{"formula": "K2NiF4-type distrontium ruthenate", "case": "+0.8% equibiaxial strain in (001)", "xc": "DFT-PBE", "volume [Å³ per atom]": 14, "lab value": "unstrained Sr2RuO4 (I4/mmm): volume = 13.64 Å³/atom (diffraction)"}
{"formula": "SnGe2Te3", "sg": "Cm", "xc": "DFT-r2SCAN", "remark": "doubtful: it includes the strain energy of another functional's geometry", "energy of formation [eV per atom]": -0.1}
{"formula": "Cs3CeF6", "sg": "Fm-3m, #225", "xc": "DFT-PBE", "volume [Å³ per atom]": 27, "lab value": "volume = 24.48 Å³/atom (diffraction)"}
{"formula": "B3Al3N4P2", "sg": "Cm", "xc": "DFT-PBEsol", "mean distance from the B site to its first shell of neighbours [Å]": 1.884}
{"formula": "TiO2 (titania)", "sg": "Fd-3m, #227", "xc": "DFT-HSE06", "calculated band gap [eV]": 4.9, "lab value": "TiO2 (phase not stated): band gap = 3.0 eV (bulk)"}
{"formula": "Fe2CoPd", "sg": "P4/mmm", "xc": "DFT (LDA)", "density of states at the Fermi level [states/eV per atom]": 1.032, "spin polarisation near the Fermi level [%]": -48.87, "largest spin moment on one atom [μB]": 2.589}
{"formula": "CdLiBi", "sg": "P4/nmm, #129", "xc": "DFT-r2SCAN", "lowest optical phonon at the zone centre (negative if imaginary) [cm⁻¹]": 33.58}
{"formula": "TiSiO4 (titanium orthosilicate)", "sg": "Cmmm, #65", "xc": "rigid-ion Morse (force field)", "lowest optical phonon at the zone centre (negative if imaginary) [cm⁻¹]": 37.97}
{"formula": "SrInGe", "sg": "Pnma", "case": "+3% uniaxial strain along [100]", "xc": "MACE-MPA-0 (machine-learned potential)", "energy relative to the unstrained cell [meV/atom]": 3.634, "uniaxial stress, positive in tension [GPa]": 1.357}
{"formula": "Cd5ZnS6", "sg": "R3, #146", "case": "under biaxial strain of -3% in the (0001) plane, other dimensions fixed", "xc": "DFT-PBEsol", "hole mass (harmonic mean over directions) [m_e]": 0.348, "mean in-plane stress, positive in tension [GPa]": -4.780}
{"formula": "Ni2Ag3Cu11", "sg": "P3m1, #156", "xc": "EAM (force field)", "shear modulus (Hill average) [GPa]": 26.18, "Young's modulus (Hill average) [GPa]": 73.12, "elastic constant C11 [GPa]": 144.3, "elastic constant C12 [GPa]": 106.2, "elastic constant C13 [GPa]": 86.24, "elastic constant C33 [GPa]": 222.5}
{"formula": "Li4SiGeO6", "sg": "Cm, #8", "case": "uniaxial [001] strain of +2.4%, laterally clamped", "xc": "GLLB-SC", "remark": "doubtful: the differences between the cells may be largely numerical noise or rounding", "mean electron mass [electron masses]": 0.65}
{"formula": "SrCa2Cr2O7", "sg": "Cmcm, #63", "xc": "DFT-r2SCAN", "largest spin moment on one atom [μB]": 1.950}
{"formula": "Cd4TeS3", "sg": "P-43m, #215", "case": "uniaxial [111] strain of +1.6%", "xc": "DFT-PBEsol", "lattice constant a [Å]": 6.010, "density [g/cm³]": 5.153, "mean distance to the nearest neighbour [Å]": 2.578, "shortest distance from S to its first shell of neighbours [Å]": 2.551, "longest distance from S to its first shell of neighbours [Å]": 2.561, "mean transverse strain [%]": -0.502}
{"formula": "In2Ga3P4As", "sg": "Imm2, #44", "case": "-0.8% equibiaxial strain in (010)", "xc": "PET-OMat-S+D3(BJ) (machine-learned potential)", "energy relative to the unstrained cell [meV/atom]": 1.265, "mean in-plane stress, positive in tension [GPa]": -1.144}
{"formula": "InGa5As6", "sg": "P3m1, #156", "xc": "GFN1-xTB (tight binding)", "bulk modulus [GPa]": 59}
{"formula": "SnSe2 (tin(IV) selenide)", "case": "two-dimensional (2D) nanosheet, +0.5% in-plane biaxial strain", "xc": "PBEsol+D3(BJ)", "ionization potential [eV]": 6.1}
{"formula": "Sr2TiGeO6", "sg": "Fm-3m", "xc": "DFT-r2SCAN", "volume [Å³ per atom]": 11}
{"formula": "Mo2SSe3", "case": "two-dimensional (2D) nanosheet", "xc": "rSCAN", "remark": "doubtful", "ionization potential [eV]": 5.9}
{"formula": "Zr2Ag", "sg": "I4/mmm, #139", "case": "external pressure of 3 GPa", "xc": "LAK", "density of states within about 0.2 eV of the Fermi level [states/eV per atom]": 0.540, "mean Fermi velocity [10⁵ m/s]": 4.543}
{"formula": "B2CO", "sg": "P3m1, #156", "xc": "LAK", "remark": "doubtful: it includes the strain energy of another functional's geometry", "energy of formation [eV per atom]": -0.8}
{"formula": "K3Sb", "sg": "P63/mmc", "case": "at 3 GPa", "xc": "PBEsol+SOC", "calculated band gap [eV]": 0.5, "lab value": "K3Sb (hexagonal, Na3As type, P63/mmc): band gap = 1.1 eV (n-type)"}
{"formula": "LiLaSb2O7", "sg": "I-4m2, #119", "case": "-3% equibiaxial strain in (001)", "xc": "DFT (LDA)", "strain normal to the (001) plane [%]": 4.676}
{"formula": "Al2Cu", "sg": "P-3m1", "case": "+1% uniaxial strain along [1-100]", "xc": "DFT-PBEsol", "mean transverse strain [%]": -0.255}